DFT results

compound, space group, case, experimental value, method, remark, result
zinc-blende AlAs(110) surface, F-43m, 12.0 Å film, bulk AlAs (F-43m): band gap 2.16 eV, HSE06@PBE, -, calculated VBM–CBM gap 1.70 eV
Li2AuCd, Fm-3m, "In substituting for Cd, 1 in 8", -, PBEsol, -, substitution energy -0.08 eV
ThRhSi3(100) surface, I4mm, 8.5 Å film, -, r2SCAN+SOC, doubtful: it includes the strain energy of another functional's geometry, specific surface energy 1.30 J m-2
CoNi4Al5, Cmmm, -, -, PBEsol, -, magnetic moment 0.03 μ_B/atom
ordered Zr0.5Ti0.5O2(100) surface, Pmn21, 3.9 Å film, -, r2SCAN, doubtful: it includes the strain energy of another functional's geometry, specific surface energy 0.50 J m-2
CdInGaSe4, I-4, "Pb substitutional on Ga, 1 in 5", -, PET-OMat-S (machine-learned potential), -, substitution energy 1.40 eV
HfGeO4(100) surface, Cmmm, 9.8 Å film, -, PBE, -, calculated VBM–CBM gap 0.55 eV
TlTaS3, Pnma, -, -, r2SCAN, -, formation energy from the elements -0.96 eV per atom
LiAgTaNbO6, C2, -, -, SevenNet-0 (machine-learned potential), -, G_VRH 17.69 GPa; Hill Young's modulus EH 49.13 GPa; frequency of the highest optical mode at Γ in the computed cell 734.0 cm-1; polycrystalline Poisson's ratio ν (Hill average) 0.389; polycrystalline longitudinal sound velocity 4.062 km s⁻¹; S-wave velocity of the polycrystalline material 1.732 km s⁻¹
Ba2PCl(11-20) surface, R-3m, 9.1 Å film, -, HSE06@PBE, -, CBM depth below vacuum 1.57 eV
SnPbSi2Ge4, I-4, "neutral vacant Pb site, 32-atom cell, from the pure elements", -, revTPSS, doubtful: it includes the strain energy of another functional's geometry, E_form 2.07 eV
wurtzite InP(10-10) surface, P63mc, 7.2 Å film, "InP (F-43m): surface energy 0.86 J/m² ((110) face, fracture surface energy)", PET-OMAD-S (machine-learned potential), -, specific surface energy 0.60 J m-2